DFT results

| formula | symmetry | experimental value | method | cell volume per atom [Å^3/atom] |
|---|---|---|---|---|
| orthorhombic Tl2HfO3 | Pnma | - | r²SCAN | 17.8 |
| trigonal Ni9Ir2Zn | P-3m1 | - | r²SCAN | 11.5 |
| cubic cesium trichlorostannate | - | volume 33.35 Å³/atom (diffraction) | r2SCAN+rVV10 | 33.6 |
| Y2ScTiGe2 | P42/mmc | - | r²SCAN | 22.3 |